PET-OMat-S (machine-learned potential) run on GeSi2O6 (space group C2) finished: V/N = 13.6 Å³/atom
RPBE run on AsClGaLi (space group I212121), (010) in-plane biaxial strain of +1% finished: V/N = 25.9 Å³/atom
GGA-PBEsol run on Sr (space group C2/m) finished: V/N = 52.1 Å³/atom; vs experiment: Sr (Fm-3m): volume = 56.32 Å³/atom (diffraction)
GGA-PBE run on Cu (space group P4132) finished: V/N = 12.3 Å³/atom; vs experiment: Cu (Fm-3m): volume = 11.81 Å³/atom (diffraction)
PET-OMat-S (machine-learned potential) run on YbNiSb (space group F-43m) finished: V/N = 20.6 Å³/atom; vs experiment: volume = 20.23 Å³/atom (diffraction)
Vashishta (force field) run on 3C-CSi (space group F-43m), (110) in-plane biaxial strain of -3% finished: V/N = 10.0 Å³/atom; vs experiment: unstrained CSi (F-43m): volume = 10.35 Å³/atom (diffraction)
RPBE run on Mo (space group P63/mmc) finished: V/N = 16.4 Å³/atom; vs experiment: Mo (Im-3m): volume = 15.59 Å³/atom (diffraction)
PET-OMat-S (machine-learned potential) run on WZ InP finished: V/N = 26.4 Å³/atom; vs experiment: InP (F-43m): volume = 25.03 Å³/atom (diffraction)
GGA-PBE run on Be5ZnO6 (space group Cm) finished: V/N = 7.8 Å³/atom
LDA run on CuGe2SnO5 (space group P3m1) (remark: doubtful: it relaxed to a cell whose proportions differ from the given one's by over 8%) finished: V/N = 13.3 Å³/atom
WC run on ClLi (space group P63/mmc) finished: V/N = 17.3 Å³/atom; vs experiment: ClLi (Fm-3m): volume = 17.00 Å³/atom (diffraction)
SevenNet-l3i5 (machine-learned potential) run on ordered Cu3Al0.5Ga0.5 (space group Pmm2) finished: V/N = 12.5 Å³/atom